| Compound | Symmetry | System | Theory | Result | experimental value |
|---|---|---|---|---|---|
| Nb2SiP | P4mm | - | DFT (PBEsol) | ΔHf -0.63 eV per atom | - |
| BaGeP2 | I-42d | - | DFT (PBEsol) | θD from elastic constants 260.9 K | - |
| AgZn2InSe4 | I-42m | (001) biaxial strain, ε = -4.5% | SCAN0 | calculated smallest direct gap 2.309 eV; strain energy Es 21.42 meV per atom; mean in-plane stress σ∥ (positive = tensile) -3.127 GPa | - |
| InGaN2 | P2/m | - | HSE06 hybrid DFT | calculated smallest direct gap 1.726 eV | In0.5Ga0.5N (alloy, wurtzite, P63mc): band gap = 1.75 eV (film, 295 K, optical absorption) |